formula & space group & method & remark & result & expt. \\
\hline
TaCo3 & R-3m & r2SCAN & - & maximum local magnetic moment 0.99 μB; net magnetization 0.46 T; abs((N_↑ − N_↓)/(N_↑ + N_↓)) at E_F 91 %; energy change from FM to the most stable non-FM ordering 14 meV per magnetic atom & - \\
VMoO5 & Pnma & r2SCAN & - & maximum local magnetic moment 0.43 μB; net magnetization 0.00 T; energy change from FM to the most stable non-FM ordering -50 meV per magnetic atom & VMoO5 (P4/n): ordered moment 0.41 μB (for V, 2 K, neutron powder diffraction) \\
monoclinic PtRhCo₂ & P2/m, monoclinic & r2SCAN & - & maximum local magnetic moment 2.21 μB; net magnetization 1.22 T; abs((N_↑ − N_↓)/(N_↑ + N_↓)) at E_F 47 %; energy change from FM to the most stable non-FM ordering 37 meV per magnetic atom & - \\
rhombohedral NiCo & R-3m, rhombohedral & r2SCAN & - & maximum local magnetic moment 1.96 μB; net magnetization 1.39 T; abs((N_↑ − N_↓)/(N_↑ + N_↓)) at E_F 73 %; energy change from FM to the most stable non-FM ordering 95 meV per magnetic atom & NiCo (alloy, Fm-3m): ordered moment 1.8 μB (for Co, neutron diffuse scattering), saturation moment per atom 1.235 μB (magnetic induction) \\
CuMnO2 & C2/m & r2SCAN+U & - & maximum local magnetic moment 3.39 μB; net magnetization 0.00 T; energy change from FM to the most stable non-FM ordering -26 meV per magnetic atom & ordered moment 3.03 μB (for Mn, 4 K, neutron powder diffraction) \\
orthorhombic Ga₂Pt₄Cr & Pnma, orthorhombic & r2SCAN & - & maximum local magnetic moment 3.16 μB; net magnetization 0.00 T; abs((N_↑ − N_↓)/(N_↑ + N_↓)) at E_F 0.00 %; energy change from FM to the most stable non-FM ordering -212 meV per magnetic atom & - \\
K2V(PO4)2 & P-3 & r2SCAN+U & the magnetic order is undecided & maximum local magnetic moment 0.83 μB; net magnetization 0.06 T; energy change from FM to the most stable non-FM ordering 0.0 meV per magnetic atom & - \\
cubic Al₇Co₁₇Ti₈ & Fm-3m, cubic & r2SCAN & - & maximum local magnetic moment 2.27 μB; net magnetization 0.42 T; abs((N_↑ − N_↓)/(N_↑ + N_↓)) at E_F 100 %; energy change from FM to the most stable non-FM ordering 11 meV per magnetic atom & - \\